First-principles data

We ran rev-vdW-DF2 on CaH4NaRb (space group I4mm) and found that its average volume per atom is 18.7 Å3/atom.
When C4O6 (space group P21/c) (at 8 GPa) is calculated with r²SCAN+D4, the average volume per atom is 8.8 Å3/atom.
When IrRu3 (space group P63/mmc) is calculated with r²SCAN+SOC, the average volume per atom is 13.7 Å3/atom.
When indium monotelluride (space group R3m) (-3% equibiaxial strain in (0001)) is calculated with HSE06+D3(BJ), the average volume per atom is 32.4 Å3/atom. Measurements on unstrained InTe (Fm-3m) find a volume of 29.22 Å³/atom (diffraction).
We ran rev-vdW-DF2 on Cl2NbSe2 (space group C2/m) and found that its average volume per atom is 23.7 Å3/atom. When Cl2NbSe2 (P-1) is measured, the volume is 23.68 Å³/atom (diffraction).
When BiIn2S6Sb (space group Pmn21) (-0.75% equibiaxial strain in (100)) is calculated with PBEsol, the average volume per atom is 23.2 Å3/atom.
We ran HSE06 on Al2GaBAs4 (space group Pmm2) and found that its average volume per atom is 20.4 Å3/atom.
We ran PBEsol on AsCuS (space group P-3m1) (-0.8% equibiaxial strain in (10-10)) and found that its average volume per atom is 18.7 Å3/atom. When unstrained AsCuS (Pnma) is measured, the volume is 19.37 Å³/atom (diffraction).
We ran BEEF-vdW on ordered Hf0.5Zr0.5IrAs (space group P-4m2) and found that its average volume per atom is 19.5 Å3/atom.
When Cd2Mg3S6Zn (space group P-4m2) is calculated with r2SCAN, the average volume per atom is 23.0 Å3/atom.
We ran HSE06 on CaO3Zn2 (space group Immm) and found that its average volume per atom is 11.6 Å3/atom.
We ran bond-order (force field) on Cd2TeSe (space group P-4m2) and found that its average volume per atom is 30.6 Å3/atom.
When ordered TiPtSn0.75Si0.25 (space group Amm2) is calculated with PBEsol, the average volume per atom is 18.7 Å3/atom.
We ran PBEsol on InAlSe2 (space group C2/m) and found that its average volume per atom is 28.2 Å3/atom.
We ran r2SCAN on Ag2CdI4 (space group I-42m) (-1.2% biaxial strain in the (100) plane) and found that its average volume per atom is 38.2 Å3/atom.
We ran r²SCAN+rVV10 on sodium hydrogen selenide (space group I4mm) and found that its average volume per atom is 20.8 Å3/atom.
We ran rev-vdW-DF2 on AlLa2Pt (space group Amm2) (remark: doubtful: it relaxed to a cell whose proportions differ from the given one's by over 8%) and found that its average volume per atom is 27.0 Å3/atom.
We ran PBEsol on PtSb2Sr (space group Cmmm) and found that its average volume per atom is 26.6 Å3/atom.
When LiRhSbY (space group F-43m) is calculated with PET-MAD-S 1.6 (machine-learned potential), the average volume per atom is 18.3 Å3/atom.
When GaSiSnSr2 (space group Pm) is calculated with PBEsol+D3, the average volume per atom is 26.3 Å3/atom.
When As3F4O4Sb (space group P1) is calculated with SevenNet-l3i5+D3(BJ) (machine-learned potential), the average volume per atom is 17.1 Å3/atom.
We ran HSE06 on Be2SnSiAs4 (space group I-4) (-1.6% biaxial strain in the (110) plane) and found that its average volume per atom is 20.0 Å3/atom.
We ran r2SCAN on AlHKSb (space group R3m) (+1% equibiaxial strain in (0001)) and found that its average volume per atom is 26.6 Å3/atom.
We ran r2SCAN on Mg2Sc2Cu (space group I4/mmm) (-0.5% uniaxial strain along [100]) and found that its average volume per atom is 20.7 Å3/atom.